Simulation summary

Cl4CrFK2 [P4/mmm] | r2SCAN+U | theoretical least direct gap 3.04 eV
BaAg2GeS4 [I222] | DFT (r2SCAN) | theoretical least direct gap 1.15 eV
IScTe [Pmmn] | hybrid DFT (HSE06) | theoretical least direct gap 1.44 eV
Ca2BeN2 [Ibam] | HSEsol | theoretical least direct gap 2.68 eV | density 3.27 g/cm³ | energy above competing phases 97 meV/atom
BaNaSb [P-62m] | hybrid DFT (HSE06) | theoretical least direct gap 1.34 eV
AgCo2F6 [P1] | r2SCAN+U | theoretical least direct gap 1.22 eV
ClK3O [R-3c] | hybrid DFT (HSE06) | theoretical least direct gap 2.36 eV
HgKRbS2 [P4/nmm] | hybrid DFT (HSE06) | theoretical least direct gap 3.04 eV
BiGeTaO6 [Cc] | r2SCAN+rVV10 | theoretical least direct gap 3.73 eV
CaGeLi2O4 [I-42m] | HSEsol | theoretical least direct gap 6.31 eV | density 3.76 g/cm³
BaFe3KMnO7 [P6_3] | r2SCAN+U | theoretical least direct gap 1.58 eV
In4O7Rb2 [P-31m] | DFT (r2SCAN) | theoretical least direct gap 2.16 eV
CsCuF3 [P4/mbm] | r2SCAN+rVV10 | theoretical least direct gap 1.89 eV
BiGdI6 [R-3] | r2SCAN+rVV10 | theoretical least direct gap 2.24 eV
AlBaHSi [P3m1] | hybrid DFT (HSE06) | theoretical least direct gap 1.64 eV
S2SeSnZr [Pnma] | hybrid DFT (HSE06) | theoretical least direct gap 1.24 eV
BaMgS2 [P2_12_12_1] | hybrid DFT (HSE06) | theoretical least direct gap 4.24 eV
MnO5Se2 [Fdd2] | r2SCAN+U | theoretical least direct gap 2.59 eV
Ag3AsS3 [R3c] | hybrid DFT (HSE06) | theoretical least direct gap 2.48 eV; vs lab value: smallest direct gap = 2.17 eV (optical absorption)
CsMgP [P4/nmm] | DFT-PBE | theoretical least direct gap 1.42 eV
Pt3Se4Tl2 [Immm] | hybrid DFT (HSE06) | theoretical least direct gap 1.32 eV
Li2BaAs2 [I4/mmm] | HSEsol | theoretical least direct gap 0.94 eV | density 4.69 g/cm³ | energy above competing phases -39 meV/atom
F3K2MoNaO3 [P4_2nm] | hybrid DFT (HSE06) | theoretical least direct gap 4.65 eV
Bi(OH)F2 [P212121] | hybrid DFT (HSE06) | theoretical least direct gap 5.47 eV